DFT results

PET-OMAD-S (machine-learned potential) gives hexagonal ordered W0.5Mo0.5N (space group P-6m2) a volume of 10.0 Å³ per atom.

DFT-LDA predicts that RbNaF2 (space group P4/mmm) has a volume of 17.3 Å³ per atom.

WC predicts that Au has a volume of 17.1 Å³ per atom. As measured, it has a volume of 16.96 Å³/atom (diffraction).

DFT (PBE) gives monoclinic InGa4As3Sb2 (space group Cm) a volume of 27.3 Å³ per atom.

r2SCAN+D4 gives monoclinic CdBrCl (space group Cm) a volume of 27.4 Å³ per atom.

DFT (PBEsol) predicts that wolframite InTaO4 has a volume of 12.1 Å³ per atom. Experimentally, it has a volume of 11.98 Å³/atom (diffraction).

MACE-MPA-0 (machine-learned potential) predicts that monoclinic Al2GeSiO7 (space group Cm) has a volume of 10.8 Å³ per atom.

DFT (PBEsol) predicts that tetragonal NbS2 (space group I41/amd) has a volume of 18.4 Å³ per atom.

DFT (PBEsol) predicts that orthorhombic FeCoNi2 (space group Pmmm) has a volume of 10.1 Å³ per atom.

DFT (PBEsol) predicts that tetragonal Na2SnBi5 (space group I4/mmm) has a volume of 28.6 Å³ per atom.

SevenNet-l3i5 (machine-learned potential) gives tetragonal TiNbO4 (space group I-4m2) a volume of 12.7 Å³ per atom.

PW91 predicts that tetragonal TaNbP2O10 (space group P4mm) has a volume of 12.3 Å³ per atom.